Calculated properties

crystal	symmetry	system	experiment	method	remark	result
TaZrC$_2$	No. 10	-	-	LDA	-	D(E) averaged from about 0.4 eV below to about 0.4 eV above E$_F$ 0.264 states/eV per atom
WMoTe4	Pmn21	-	-	PBE+D3(BJ)	-	lattice parameter a 3.484 angstrom; cell parameter along the b axis 6.295 angstrom; c lattice constant 13.39 angstrom; D$_{calc}$ 8.934 g/cc; average nearest-neighbor distance ⟨d$_{NN}$⟩ 2.737 angstrom; distance from molybdenum to the closest atom in its first coordination shell 2.713 angstrom
Rh$_4$Gd$_4$Si$_3$	No. 15	-	-	PBE+U	-	average volume per atom 19 A^3/atom
B2 AlRu	No. 221	-	shear modulus 106 GPa (polycrystal, experimental column of Table 8), Young's modulus 267 GPa	r²SCAN	-	D(E) averaged from about 0.2 eV below to about 0.2 eV above E$_F$ 0.757 states/eV per atom; mean Fermi speed 5.815 10⁵ m/s; Hill shear modulus 118.6 GPa; aggregate Young's modulus Y (VRH) 302.4 GPa; elastic stiffness coefficient c$_{11}$ 351.8 GPa; elastic stiffness coefficient c$_{12}$ 160.1 GPa
V$_3$NbO$_8$	No. 8	-	-	r²SCAN	-	D(E) averaged from about 0.4 eV below to about 0.4 eV above E$_F$ 0.243 states/eV per atom; spin polarization near the Fermi level 99.92 %; maximum site-projected spin moment 1.230 μ_B
ordered Sn$_{0.25}$Si$_{0.75}$	No. 160	-	-	GGA-PBEsol	doubtful: the gap is so narrow that the bands may be crossed or inverted	calculated energy band gap 0.1 eV
AgLa	No. 221	-	volume 26.58 Å³/atom (diffraction)	MS2	-	average volume per atom 27 A^3/atom
NiAl	No. 166	+4.5% biaxial strain in the (0001) plane	-	PET-MAD-S 1.6 (machine-learned potential)	-	elastic strain energy 31.25 meV atom⁻¹; average in-plane stress (σ$_{xx}$ + σ$_{yy}$)/2 (tensile > 0) 8.114 GPa
Sn$_5$Ge	No. 8	+3.6% biaxial strain in the (010) plane	-	LDA+SOC	doubtful	D(E) averaged from about 0.4 eV below to about 0.4 eV above E$_F$ 0.143 states/eV per atom
α-Ge$_3$N$_4$	-	at 8 GPa	-	LDA	-	calculated minimum direct energy gap 2.730 eV
chalcostibite CuSbS2	Pnma	-0.8% biaxial strain in the (001) plane	unstrained CuSbS2 (Pnma): volume 20.70 Å³/atom (diffraction)	GGA-PBE	-	average volume per atom 21 A^3/atom
SnZrHfS$_6$	No. 156	+1% biaxial strain in the (0001) plane	-	HSE06@PBE	-	calculated minimum direct energy gap 2.616 eV
K4Au6S5	P31m	-	K4Au6S5 (P-62c): volume 26.39 Å³/atom (diffraction)	PET-OMat-S (machine-learned potential)	-	average volume per atom 30 A^3/atom
NbYSi$_2$	No. 31	-	-	PET-MAD-S 1.6 (machine-learned potential)	-	bulk elastic modulus 118 GPa
gray tin (Sn)	-	-	C11 69 GPa (gray tin, 300 K), C12 33 GPa (inelastic neutron scattering data), C44 32 GPa (inelastic neutron scattering data); Sn (I41/amd): Young's modulus 50 GPa (293 K, annealed); Sn (β, I41/amd): shear modulus 18 GPa	GGA-PBE	-	D(E) averaged from about 0.2 eV below to about 0.2 eV above E$_F$ 0.077 states/eV per atom; Hill shear modulus 21.02 GPa; aggregate Young's modulus Y (VRH) 52.95 GPa; elastic stiffness coefficient c$_{11}$ 56.35 GPa; elastic stiffness coefficient c$_{12}$ 26.81 GPa; elastic stiffness coefficient c$_{44}$ 26.64 GPa
zinc-blende GaP	No. 216	+1% biaxial strain in the (110) plane	unstrained GaP (F-43m): highest zone-centre phonon 366 cm⁻¹ (300 K, infrared reflectivity)	PW91	without LO-TO splitting	ω$_{max}$(Γ) 349 cm^-1